Calculated properties

In the lab, MgO3Ti (R-3) shows a bulk modulus of 161 GPa (single crystal, high-pressure single-crystal X-ray diffraction). We ran r2SCAN+D3 on ilmenite MgO₃Ti and found that its bulk modulus B is 184 GPa.
Experimentally, F3KNi (Pm-3m) has a bulk modulus of 85.07 GPa (cubic perovskite, 298 K, adiabatic, from single-crystal elastic constants, ultrasonic pulse). We ran LAK on cubic perovskite F₃KNi and found that its bulk modulus B is 92 GPa.
As measured, CuCrO2 (R-3m) has a bulk modulus of 156 GPa (delafossite, powder, 298 K, 3rd-order Birch-Murnaghan fit, high-pressure XRD). We ran vdW-DF3-opt2 on CuCrO₂ (copper chromium oxide) (R-3m) and found that its bulk modulus B is 155 GPa.
Measurements on Ni2O4Si (Fd-3m) find a bulk modulus of 214 GPa (spinel (γ), 298 K, isothermal, K0' set to 4.0, X-ray diffraction). When γ-Ni₂O₄Si is calculated with r²SCAN, the bulk modulus B is 230 GPa.
When half-Heusler BiLaPd is calculated with AM05, the bulk modulus B is 78 GPa.
When alpha-quartz-type GaAsO4 (P3121) is calculated with vdW-DF3-opt2, Reuss's bound, as under hydrostatic pressure, the bulk modulus B is 36 GPa.
In experiments on CCoO3 (R-3c), the bulk modulus is 125 GPa (calcite structure, powder, 300 K, high-pressure energy-dispersive XRD). When spherocobaltite (CCoO₃) is calculated with HSE06+D3 (remark: D3 may have made this false), the bulk modulus B is 136 GPa.
In experiments on Fe2NiO4 (Fd-3m), the bulk modulus is 198.2 GPa (single crystal, from measured single-crystal elastic constants). When inverse spinel Fe₂NiO₄ (Imma) is calculated with optB86b-vdW, the bulk modulus B is 182 GPa.
Measurements on CdCr2Se4 (Fd-3m) find a bulk modulus of 81 GPa (powder, 300 K, synchrotron XRD in helium). When spinel CdCr₂Se₄ (Fd-3m) is calculated with vdW-DF3-opt2, the bulk modulus B is 72 GPa.
As measured, HfO3Pb (Pbam) has a bulk modulus of 142 GPa (orthorhombic perovskite). When orthorhombic HfO₃Pb (Pbam) is calculated with LDA, the bulk modulus B is 147 GPa.
Experiment gives Co3O4 (Fd-3m) a bulk modulus of 190 GPa. When Co₃O₄ (cobalt oxide) (Fd-3m) is calculated with r²SCAN, the bulk modulus B is 230 GPa.
When CsTi3Bi5 (P6/mmm) is calculated with r2SCAN+D4, Reuss's bound, as under hydrostatic pressure, the bulk modulus B is 22 GPa.